Computed values

NiAs-type MgTe (P63/mmc) / HSE06@PBE / computed smallest direct gap: 2.577 eV; vs measured: MgTe (zincblende, F-43m): band gap 3.4 eV (direct, low temperature)
cubic AlN (No. 216) / mBJ / computed smallest direct gap: 5.116 eV; vs measured: AlN (F-43m): smallest direct gap 5.93 eV (film, spectroscopic ellipsometry)
hexagonal-diamond Ge (P63/mmc), at 4.5 GPa / PET-MAD-S 1.6 (machine-learned potential) (remark: without LO-TO splitting) / top optical phonon: 314 cm-1; vs measured: Ge (4-layer polytype, P63/mmc) at ambient pressure: highest zone-centre phonon 299 cm⁻¹ (powder, Raman)
zinc-blende Si₀.₅Ge₀.₅ / GFN1-xTB (tight binding) / shear modulus (Hill average): 39.29 GPa / Young's modulus (Hill average): 100.6 GPa / energy relative to the Cm structure: 11.32 meV/atom
monoclinic Ta₂YLaO₈ (No. 5), +1.5% (001) biaxial strain, out-of-plane dimension fixed / DFT-PBE / energy relative to the unstrained cell: 4.770 meV/atom / mean in-plane stress, positive in tension: 3.631 GPa
rhombohedral CoRuSi₄ (No. 166) / SCAN (remark: doubtful: it includes the strain energy of another functional's geometry) / energy of formation: -0.3 eV/atom
Si (I-43m), at 0.5 GPa / DFT-PBE / volume: 22 Å³/atom; vs measured: Si (Fd-3m) at ambient pressure: volume 20.02 Å³/atom (diffraction)
tetragonal SnCSi₆ (No. 111) / DFT-PBE / volume: 19 Å³/atom
rhombohedral ordered Mg₀.₅Hg₀.₅S (No. 160) / DFT-PBE / mean electron mass: 0.09 m_e
tetragonal Mo₂N (No. 141), +1.5% [100] uniaxial strain, lateral dimensions fixed / DFT-PBEsol / density of states within about 0.2 eV of the Fermi level: 0.642 states/eV per atom / energy relative to the unstrained cell: 3.893 meV/atom / uniaxial stress, positive in tension: 8.838 GPa
LiCuHBr (R3m) / DFT-PBE / shear modulus (Hill average): 9.41 GPa / Young's modulus (Hill average): 25.38 GPa / elastic constant C11: 45.00 GPa / elastic constant C12: 20.43 GPa / elastic constant C13: 17.63 GPa
tetragonal FeNi (No. 129), initial space group Cmme / DFT (LDA) / net moment: 1.5 μB/atom; vs measured: Fe0.5Ni0.5 (alloy, Fm-3m): saturation moment per atom 1.56 μB (single crystal, 300 K, disordered, volume magnetization)
HfZr2CN2 (I4mm) / DFT-PBE / lattice constant a: 3.259 Å / lattice constant c: 13.91 Å / density: 9.013 g/cm³ / mean distance to the nearest neighbour: 2.288 Å / shortest distance from Zr to its first shell of neighbours: 2.303 Å / longest distance from Zr to its first shell of neighbours: 2.367 Å
shandite Pb₂Ni₃S₂, (0001) plane strained biaxially by -1% / AM05+U / energy relative to the unstrained cell: 1.529 meV/atom / mean in-plane stress, positive in tension: -1.207 GPa
monoclinic ordered W₀.₂₅Mo₀.₇₅SSe (No. 6) / HSE06@PBE / computed band gap: 1.3 eV
tetragonal ordered PbZr₀.₅Ti₀.₅O₃ (No. 99) / DFT-PBEsol / volume: 14 Å³/atom
hexagonal YLaH₆O₆ (No. 174), (0001) plane strained biaxially by +2.4% / PET-OMat-S (machine-learned potential) / volume: 10 Å³/atom
SnSSe, atomically thin sheet, biaxial in-plane strain ε = +1% / PET-OMAD-S (machine-learned potential) (remark: without LO-TO splitting) / top optical phonon: 315 cm-1
hexagonal Ag₂O (No. 164), (0001) plane strained biaxially by +4.5% / DFT-r2SCAN (remark: without LO-TO splitting) / top optical phonon: 304 cm-1; vs measured: unstrained Ag2O (Pn-3m): highest zone-centre phonon 540 cm⁻¹ (powder, 300 K, far-infrared absorption)
L12 Pt3Ga (Pm-3m) / DFT (LDA) (remark: doubtful) / density of states within about 0.2 eV of the Fermi level: 0.604 states/eV per atom
trigonal ZnMgPI (No. 156), (0001) plane strained biaxially by +1.6% / GW (G0W0 from PBE) / computed smallest direct gap: 1.871 eV
cubic Yb (No. 225) / PET-OMat-S (machine-learned potential) / volume: 30 Å³/atom; vs measured: Yb (P63/mmc): volume 41.63 Å³/atom (diffraction)
hexagonal MoSnS₄ (No. 187) / MACE-MPA-0+D3(BJ) (machine-learned potential) / elastic constant C44: 9.63 GPa / Poisson's ratio (Hill average): 0.287
Hf3N4 (I-43d) / DFT-PBEsol / density: 9.285 g/cm³; vs measured: Hf3N4 (cubic (c-Hf3N4), I-43d): density 13.06 g/cm³